DFT results

C16 NiZr2
functional: PBE0
formation energy: -0.26 eV per atom
experiment: formation enthalpy = -93.61 kJ/mol (298 K, direct synthesis calorimetry)

α-MoMnO4
functional: r2SCAN+D3
remark: D3 may have made this false
formation energy: -2.15 eV per atom
experiment: formation enthalpy = -1190 kJ/mol (298 K, thermochemical tables)

Al2MnO4 spinel (#227)
functional: r2SCAN+rVV10
formation energy: -2.98 eV per atom
experiment: formation enthalpy = -2104.6 kJ/mol (298 K)

rock-salt TmAs
functional: DFT-PBE
formation energy: -1.51 eV per atom
experiment: formation enthalpy = -72.8 kcal/mol (NaCl structure)

zinc-blende CuF
functional: PET-MAD (a learned potential that was trained on r2SCAN), at its own relaxed structure and not DFT's
formation energy: -0.94 eV per atom

Re2Al (I4/mmm)
functional: rev-vdW-DF2
formation energy: -0.24 eV per atom

Ga5Gd3O12 garnet
functional: revPBE
formation energy: -2.34 eV per atom

Cu3PS4 (#31)
functional: OFR2
formation energy: -0.31 eV per atom